Q: What does r2SCAN give for LiTiPtGa (F-43m, no. 216)?
A: The enthalpy of formation is -0.68 eV atom⁻¹.

Task: estimate the r2SCAN result for VFeC (P4/nmm, no. 129).
Answer: enthalpy of formation -0.33 eV atom⁻¹

Q: What does PBE give for NaHgOBr (Pmma, no. 51)?
A: The total magnetic moment per atom is 0.00 μ_B/atom.

Q: What does PBEsol+DMFT at 600 K, paramagnetic give for ilmenite-type CoMnO3 (double counting: following, kelvin: 600)?
A: The paramagnetic DMFT band gap is 2.3 eV, the max. long-lived local moment m_z (DMFT, PM phase) is 3.0 Bohr magnetons and the largest unscreened (instantaneous) local moment along one axis within DMFT is 3.14 Bohr magnetons.

Q: What does r2SCAN give for CaTiSi2O6 (C2/c)?
A: The total magnetic moment per atom is 0.00 μ_B/atom.

Q: What does r2SCAN give for Cs2(BF4)Cl (I4/mcm)?
A: The calculated density is 3.09 g/cm^3, the energy relative to competing phases is 53 meV atom⁻¹ and the cohesive energy (E_coh) is 4.50 eV atom⁻¹.

Experimentally, LuNiGe2 (Immm) has a volume of 16.95 Å³/atom (293 K, diffraction).
Q: What does r2SCAN give for LuNiGe2 (Cmcm)?
A: The mean atomic volume is 16.9 Å3/atom.

Task: estimate the r2SCAN0 result for CaTiF6 (Fm-3m).
Answer: calculated smallest direct band-gap energy E_g,dir 8.42 eV and calculated density 2.43 g/cm^3

As measured, As2O3 (monoclinic, P21/c) has a band gap of 4.0 eV.
Task: estimate the HSE06 result for As2O3 (C2).
Answer: calculated band gap 4.72 eV

In the lab, MoCo3 (P63/mmc) shows a formation enthalpy of -21.2 kJ/mol (298 K, solid-electrolyte emf data).
Q: What does r2SCAN give for MoCo3 (R-3m, no. 166)?
A: The enthalpy of formation is 0.14 eV atom⁻¹.

Task: estimate the r2SCANh result for Li2BeSiO4 (lithium beryllium silicate) (I-4, no. 82).
Answer: calculated band gap 8.10 eV

Q: What does r2SCAN+U+rVV10 give for NiCrOF5 (Pc, no. 7)?
A: The enthalpy of formation is -2.26 eV atom⁻¹.

Experimentally, CsOH (Cmcm) has a formation enthalpy of -417.2 kJ/mol (298 K).
Q: What does PBE give for CsOH (cesium hydroxide) (Cmc21, no. 36)?
A: The enthalpy of formation is -1.28 eV atom⁻¹.

Q: What does r2SCAN+rVV10 give for NaNiF3 (Cmcm)?
A: The calculated density is 4.27 g/cm^3, the energy relative to competing phases is 12 meV atom⁻¹ and the cohesive energy (E_coh) is 4.33 eV atom⁻¹.

Task: estimate the r2SCAN result for V3PtC (Pm-3m, no. 221).
Answer: largest atom-resolved magnetic moment 0.74 Bohr magnetons, μ_0M 0.00 T, abs(P(E_F)) 0.0 % and magnetic energy difference ΔE = E_other − E_FM (lowest-energy other order) -14 meV per magnetic atom

Q: What does r2SCAN+rVV10 give for CsAgUS3 (Cmcm, no. 63)?
A: The enthalpy of formation is -1.43 eV atom⁻¹.

Task: estimate the BEEF-vdW result for LiAgMnS2 (I212121, no. 24).
Answer: calculated density 3.91 g/cm^3

Task: estimate the r2SCAN result for Na2MnH2O (P21/c, no. 14).
Answer: total magnetic moment per atom 0.00 μ_B/atom

Q: What does GW (G0W0 from r2SCAN) give for BaLaMgTaO6 (I-4, no. 82) (start: r²SCAN)?
A: The calculated band gap is 6.61 eV.

As measured, Ni3TeO6 (R3) has a band gap of 2.6 eV (single crystal, optical transmittance).
Q: What does r2SCANh give for Ni3TeO6 (R3)?
A: The calculated band gap is 3.08 eV.

Q: What does r2SCAN give for K4Cu3O4 (Immm, no. 71)?
A: The total magnetic moment per atom is 0.00 μ_B/atom.

Task: estimate the PBE result for Sn2TeS6 (C2/m, no. 12) (NM calculation).
Answer: enthalpy of formation -0.22 eV atom⁻¹

Task: estimate the r2SCAN result for MgBeAlB13 (C2/m, no. 12).
Answer: calculated density 2.61 g/cm^3 and cohesive energy (E_coh) 5.63 eV atom⁻¹

Q: What does PBE give for Co2CrSi (I4/mmm)?
A: The calculated density is 7.45 g/cm^3, the cohesive energy (E_coh) is 4.99 eV atom⁻¹ and the density of states at the Fermi level is 0.45 per eV per atom.

In the lab, YRuO3 (Pnma) shows an ordered moment of 0.33 μB (for Ru, 1.7 K, neutron powder diffraction).
Task: estimate the r2SCAN+rVV10 result for YRuO3 (Pnma, no. 62).
Answer: largest atom-resolved magnetic moment 0.58 Bohr magnetons, μ_0M 0.00 T and magnetic energy difference ΔE = E_other − E_FM (lowest-energy other order) -9 meV per magnetic atom

Task: estimate the r2SCAN+U+rVV10 result for Sr2FeO3Br (P4/nmm, no. 129).
Answer: calculated density 5.10 g/cm^3 and energy relative to competing phases -24 meV atom⁻¹

Task: estimate the r2SCAN+rVV10 result for SrI2 (strontium iodide) (C2/m, no. 12).
Answer: total magnetic moment per atom 0.00 μ_B/atom

Task: estimate the HSE06 result for CaMn2Sb2 (P-3m1, no. 164).
Answer: calculated smallest direct band-gap energy E_g,dir 1.98 eV and calculated density 4.82 g/cm^3

Q: What does G0W0 from HSE06 give for Rb2O2 (rubidium peroxide) (P62, no. 171) (start: HSE06)?
A: The smallest direct quasiparticle gap from G0W0 on top of HSE06 is 3.63 eV and the difference between the lowest direct and fundamental band gaps (E_dir − E_g) from G₀W₀ on top of HSE06 is 0.02 eV.

Task: estimate the r2SCAN result for MnBeSi (Imm2).
Answer: largest atom-resolved magnetic moment 1.68 Bohr magnetons, μ_0M 0.00 T, abs(P(E_F)) 0.0 % and magnetic energy difference ΔE = E_other − E_FM (lowest-energy other order) -58 meV per magnetic atom

Task: estimate the r2SCAN result for GdRe4GeSi (Amm2, no. 38).
Answer: enthalpy of formation -0.39 eV atom⁻¹

Task: estimate the HSE06 result for Ba3MnS5 (P63/m, no. 176).
Answer: E_g^HSE06 2.10 eV